Calculated properties

Task: estimate the DFT-r2SCAN result for C54 TiSi2 (Fddd).
Answer: modulus of rigidity 122 GPa and Young's modulus (Y) 288 GPa
As measured, it has a shear modulus of 116.9 GPa (single crystal, Hill average of Nakamura's measured elastic constants) and a Young's modulus of 270 GPa (orthorhombic).

Q: What does DFT-r2SCAN give for orthorhombic Y4Ni3Zn (Pmm2)?
A: The E_form is -0.36 eV per atom.

Q: What does DFT-HSE06 give for BiSbTe2S (R3m)?
A: The calculated smallest direct band-gap energy Eg,dir is 0.64 eV.

Q: What does DFT-r2SCAN give for tetragonal BaMg4Ge3 (P4/mmm)?
A: The E_form is -0.49 eV per atom.

Task: estimate the r²SCAN+rVV10 result for Te-I.
Answer: modulus of rigidity 16 GPa and Young's modulus (Y) 39 GPa
Experimentally, Te (P3121) has a shear modulus of 16 GPa (trigonal) and a Young's modulus of 39.23 GPa (298 K).

Task: estimate the DFT-HSE06 result for monoclinic Li2ZrO3.
Answer: calculated smallest direct band-gap energy Eg,dir 5.52 eV and calculated band gap in the presence of spin-orbit coupling 5.52 eV
As measured, Li2ZrO3 (C2/c) has a smallest direct gap of 5.5 eV (powder, UV-vis diffuse reflectance).

Task: estimate the r²SCAN+rVV10 result for tetragonal MgIn2Te4 (I-4).
Answer: area-weighted mean surface energy from the Wulff construction 0.51 J/m^2, dominant facet family's share of the equilibrium crystal shape (ECS) area 37 %, equilibrium crystal shape (ECS) flatness 1, elongation of the equilibrium morphology 1.06, degree of sphericity of the equilibrium crystal habit 0.959 and formation energy at a particle size of 5 nm -0.467 eV per atom

Q: What does DFT-r2SCAN give for Pr3Ni4Ge4 (Immm)?
A: The mean atomic volume is 18.8 A^3/atom.

Task: estimate the DFT-HSE06 result for monoclinic Al4ZrO8 (C2/m).
Answer: E_form -3.19 eV per atom

Task: estimate the DFT-r2SCAN result for monoclinic Na3PdAs3 (C2/m).
Answer: K0 45 GPa

Q: What does DFT-HSE06 give for tetragonal Li8LaMg48Sc7O64 (I4/mmm)?
A: The calculated band gap in the presence of spin-orbit coupling is 6.19 eV.

Task: estimate the r²SCAN+rVV10, averaged at 300 K result for zircon-type LaVO4.
Answer: direction-averaged hole mass 2.16 m0

Task: estimate the DFT-r2SCAN result for chalcopyrite LiGaTe2 (110) (I-42d).
Answer: r2SCAN molecular adsorption energy of CH4 -0.12 eV

Task: estimate the r²SCAN+rVV10 result for tetragonal Ba2ZnGe2O7 (P-421m).
Answer: mean atomic volume 16.0 A^3/atom

Task: estimate the DFT-r2SCAN result for orthorhombic BaSiO3 (P212121).
Answer: E_form -3.23 eV per atom
Experimentally, it has a formation enthalpy of -1628 kJ/mol (298 K, calorimetry).

Q: What does DFT-r2SCAN give for Y3Fe2Ga3O12 garnet?
A: The modulus of rigidity is 85 GPa and the Young's modulus (Y) is 218 GPa.